Computed values

Calculations on Ta3Ni2Al4 in C222 with EAM (force field) (remark: without LO-TO splitting) yield a top zone-centre optical mode of 298 cm-1.
With PET-OMat-S (machine-learned potential), we obtain for zincblende SiGe in F4̄3m, #216 an arithmetic mean of the Voigt and Reuss shear moduli of 53.24 GPa, a Young's modulus E in the Hill approximation of 128.3 GPa, an elastic modulus C11 of 125.0 GPa, an elastic modulus C12 of 46.08 GPa and an elastic modulus C44 of 65.07 GPa.
Calculations on Ba₂SrTi₃O₉ in P4mm, #99 (biaxial ε_∥ = -1.6%, (001) plane) with revPBE yield an average volume per atom of 13.4 Å³ per atom.
Calculations on B20 NiSi in P213 (+1.6% biaxial strain in the (001) plane) with DFT (PBE) yield an average DOS within approximately ±0.2 eV of the Fermi level of 0.330 states/eV per atom, an energy difference ΔE with respect to the unstrained lattice of 2.750 meV atom⁻¹ and an average in-plane stress (tensile positive) of 1.836 GPa.
Calculations on Ba₂TiSnO₆ in P4/mmm, #123 (biaxial ε_∥ = +3%, (110) plane) with PW91 yield an average volume per atom of 14.5 Å³ per atom.
With DFT (PBE), we obtain for V₂RuB₂ in P4/mnc, #128 a magnetic moment per atom of 0.00 μB/atom.
With PET-OMAD-S (machine-learned potential), we obtain for NaCl-type silver monoiodide (remark: without LO-TO splitting) a top zone-centre optical mode of 69 cm-1. Experimentally, AgI (P63mc) has a highest zone-centre phonon of 112 cm⁻¹ (nanostructure, Raman scattering).
With DFT-LDA, we obtain for t-zirconium(IV) oxide (uniaxially strained by +3.6% along [110], zero transverse strain) (remark: doubtful) a hole effective mass (harmonic mean over directions) of 1.306 m_e.
Calculations on LiZnCoF₆ in P4₂nm, #102 with PBE+U yield a magnetic moment per atom of 0.44 μB/atom.
Calculations on In2AlN2As in P3m1 with r2SCAN meta-GGA yield a lowest zone-centre optic mode frequency (negative when imaginary) of 31.35 cm-1.
Calculations on rhombohedral CsGeBr3 in R3m (-2% biaxial strain in the (0001) plane) with DFT (PBE) (remark: doubtful) yield a unit-cell edge length c of 10.67 Å and an ε_zz (z normal to the (0001) plane) of 2.671 %. Measurements on unstrained CsGeBr3 (R3m) find a = 7.899, c = 9.998 Å (powder X-ray diffraction).
With vdW-DF-cx, we obtain for wurtzite MgS in P63mc a lowest zone-centre optic mode frequency (negative when imaginary) of 84.48 cm-1.
With RPBE, we obtain for BST 50/50 in P4/mmm, #123 (uniaxial [100] strain of -2.4%) (remark: doubtful) a hole effective mass (harmonic mean over directions) of 1.189 m_e.
Calculations on barium sulphite in P2₁/m, #11 with DFT (PBEsol) yield a calculated band-gap energy of 4.28 eV.
Calculations on LaGa₆ in Pm3̄m, #221 with r2SCAN meta-GGA (remark: doubtful: the average over energy may be far from the value at the Fermi level itself, and can even change the other way) yield an average DOS within approximately ±0.2 eV of the Fermi level of 1.647 states/eV per atom.
With DFT (PBE), we obtain for B₈N₇P in Cm, #8 (uniaxially strained by +1.6% along [100], zero transverse strain) an energy difference ΔE with respect to the unstrained lattice of 3.839 meV atom⁻¹ and an axial stress under uniaxial loading (tensile positive) of 11.83 GPa.